Computed values

PBE+U run on Mg3Ni2O6 (R-3c, #167) finished: lattice constant a = 8.703 angstrom, length of lattice vector c = 10.06 angstrom
PW91 run on rock salt PbTe, uniaxially strained by +1.5% along [001], zero transverse strain finished: energy relative to the unstrained structure = 2.347 meV per atom, σ (uniaxial, tension positive) = 1.457 GPa
DFT (PBEsol) run on FeCoNi2 (Pmm2, #25), (001)-plane biaxial strain: -1% finished: D(E) averaged from about 0.2 eV below to about 0.2 eV above EF = 0.720 states/eV per atom, DOS spin polarization near EF = -57.59 %, max. atomic spin moment ms = 2.762 μ_B, energy relative to the unstrained structure = 2.405 meV per atom, mean in-plane stress (negative in compression) = -3.200 GPa
DFT (PBE) run on Al2GaP2As (P3m1), +2% uniaxial strain along [11-20], other dimensions held finished: average nearest-neighbor distance = 2.409 angstrom, minimum distance from P to its nearest neighbors = 2.397 angstrom, longest P–X distance (X = first-shell neighbor) = 2.428 angstrom
DFT (LDA) run on rock salt InN (Fm-3m, #225) (remark: doubtful: the gap is so narrow that the bands may be crossed or inverted) finished: calculated lowest direct bandgap = 0.890 eV [measured: InN (P63mc): band gap 0.7 eV (photoluminescence)]
DFT (LDA) run on Pb2Sc2Se5 (P-3m1, #164) finished: average volume per atom = 24.8 Å³ per atom
MACE-MPA-0 (machine-learned potential) run on rutile NbO2 finished: average volume per atom = 12.2 Å³ per atom [measured: NbO2 (I41/a): volume 11.59 Å³/atom (diffraction)]
PBE+D3(BJ) run on CaO, 3 GPa (remark: without LO-TO splitting) finished: highest phonon wavenumber at q = 0 (without LO–TO splitting) = 303 cm^-1 [measured: CaO (Fm-3m) at ambient pressure: highest zone-centre phonon 311 cm⁻¹]
DFT (PBEsol) run on CaSc2HfO6 (P4/mmm, #123) finished: average volume per atom = 12.2 Å³ per atom
GW (G0W0 from PBE) run on 3R-MoSe2 (R3m, #160), (0001)-plane biaxial strain: +2% finished: calculated band-gap energy = 0.98 eV [measured: MoSe2 (R3m): optical gap 1.54 eV (nanostructure, 1 layer, photoluminescence)]
WC run on VMn (Pm-3m, #221) (remark: without LO-TO splitting) finished: highest phonon wavenumber at q = 0 (without LO–TO splitting) = 255 cm^-1
vdW-DF run on AuH (P63mc, #186) (remark: doubtful; without LO-TO splitting) finished: highest phonon wavenumber at q = 0 (without LO–TO splitting) = 759 cm^-1
DFT (LDA) run on NbTiSiGe (Pm, #6) finished: mean Nb-site bond distance (CN = 7) = 2.640 angstrom
DFT (r2SCAN) run on LaIr2 (Fd-3m, #227), uniaxial strain ε = +2.4% along [110] finished: D(E) averaged from about 0.2 eV below to about 0.2 eV above EF = 0.538 states/eV per atom
MACE-MPA-0 (machine-learned potential) run on Au8O3S (P-42m, #111) finished: average volume per atom = 19.5 Å³ per atom
rev-vdW-DF2 run on WMoTe4 (P-6m2), -2.25% biaxial strain in the (0001) plane finished: frequency of the lowest Γ-point optical mode (negative values denote imaginary frequencies) = 24.62 cm^-1